| Compound | Space group | Case | Functional | Remark | Result | experiment |
|---|---|---|---|---|---|---|
| NbOSe | P6$_{3}$mc, No. 186 | sheet, 1-layer slab | PBE+D3(BJ) | - | average distance from each atom to its closest neighbor 2.261 angstrom; vertical distance between the top and bottom atoms 2.818 angstrom; length of lattice vector a 3.194 angstrom | - |
| WSSe | R3m, No. 160 | sheet, 1-layer slab | PBE+D3(BJ) | - | cleavage energy 0.59 J/m² | - |
| sodium bismuth fluoride (NaBiF4) | R-3m | - | PBE0@PBE | - | calculated minimum direct energy gap 6.735 eV | - |
| ordered Sn$_{0.5}$Ge$_{0.25}$Si$_{0.25}$O$_{2}$ | C2/m, No. 12 | - | DFT (LDA) | - | m$_{e}$* 0.26 m₀ | - |
| ZnGeSb$_{2}$ | P$\bar{4}$m2, No. 115 | - | vdW-DF-cx | doubtful: it includes the strain energy of another functional's geometry | ΔE$_{f}$ 0.19 eV per atom | - |
| Ta2O5 | Cmmm | N substituting for O (site 3 of 3), 5% N | DFT (LDA) | - | net spin magnetic moment per cell 1 μ_B | - |
| (001)-oriented B20 CoGe surface | - | thickness t = 4.6 Å | DFT-PBE | doubtful: a missing or small moment may come from starting with too little spin, or none | surface energy γ 1.25 J/m² | - |
| Hf$_{3}$ZrTi$_{2}$N$_{6}$ | Pm, No. 6 | - | DFT-PBEsol | - | near-Fermi-level density of states (DOS, window half-width ≈ 0.4 eV) 0.349 states/eV per atom; ΔE$_{mix}$ vs. P2/m HfTiN$_{2}$ and P2/m HfZrN$_{2}$ 10.79 meV atom⁻¹ | - |
| Pt3Se2Te4 | Cm | - | SevenNet-l3i5 (machine-learned potential) | - | lowest zone-centre optic mode frequency (negative when imaginary) 28.55 cm-1 | - |
| ZrRuSi2 | Pmc21 | (010) surface, 21.2 Å film | DFT-PBEsol | - | average distance from each atom to its closest neighbor 2.492 angstrom; distance between the top and bottom atomic planes of the slab 20.08 angstrom; closest atom–atom distance 2.391 angstrom | - |
| Si$_{4}$CSn$_{3}$ | Pm, No. 6 | - | DFT-PBE | - | density 4.257 g/cm³; average distance from each atom to its closest neighbor 2.238 angstrom; average distance from C to its 4 nearest neighbors 2.121 angstrom | - |
| TiTa2 | P-3m1 | (0001) surface, 5.7 Å film | vdW-DF2 | - | near-Fermi-level density of states (DOS, window half-width ≈ 0.2 eV) 1.300 states/eV per atom | - |
| Na2PdC2 | P-3m1 | - | DFT-PBEsol | - | length of lattice vector a 4.454 angstrom; c lattice constant 5.220 angstrom | a = 4.464 Å (powder diffraction) |
| (11$\bar{2}$0)-oriented In$_{2}$NP surface | P3m1, No. 156 | thickness t = 5.7 Å | DFT-PBEsol | - | VBM depth below vacuum 5.22 eV | - |
| TiN | - | Zr atom occupying a Ti lattice site, Zr doping level: 6.25% | DFT-PBEsol | - | near-Fermi-level density of states (DOS, window half-width ≈ 0.4 eV) 0.389 states/eV per atom | - |
| (100)-oriented Hg$_{3}$S$_{2}$Se surface | I$\bar{4}$m2, No. 119 | thickness t = 4.2 Å | DFT-PBEsol | - | calculated band gap E$_{g}$ 1.09 eV | - |
| Si$_{2}$CO$_{6}$ | C2, No. 5 | neutral H in an interstitial position, 36-atom supercell, elemental reference states | DFT-PBE | doubtful: it includes the strain energy of another functional's geometry | defect formation energy 1.80 eV | - |
| InTe | R3m, No. 160 | sheet, 3L | PBE+D3(BJ) | doubtful | VBM depth below vacuum 4.88 eV | - |
| orthorhombic SiP | - | sheet, 1-layer slab | PBE+D3(BJ) | - | E$_{vac}$ − E$_{CBM}$ 3.90 eV | - |
| (010)-oriented monoclinic Cu$_{2}$GeS$_{3}$ surface | - | thickness t = 11.3 Å | B3LYP | - | VBM depth below vacuum 5.89 eV | - |
| monoclinic HfO$_{2}$ | P2$_{1}$/c, No. 14 | neutral interstitial Hf, Hf-rich limit, 24-atom supercell | DFT-r2SCAN | doubtful: it includes the strain energy of another functional's geometry | defect formation energy 5.65 eV | - |
| Zr$_{3}$Ge$_{3}$N$_{8}$ | R3, No. 146 | neutral vacancy on the N sublattice (next to 3 Ge), supercell size: 28 atoms | revTPSS | doubtful | net spin magnetic moment per cell 0.016 μ_B; largest single-site spin moment (m$_{max}$) 0.001 μ_B | - |
| W2ReS5Se | - | ultrathin sheet | DFT-PBEsol | - | ΔE$_{f}$ -0.66 eV per atom | - |
| ordered InSe$_{0.5}$S$_{0.5}$ | P2$_{1}$/m, No. 11 | sheet, 2L | DFT (LDA) | - | VBM depth below vacuum 5.82 eV | - |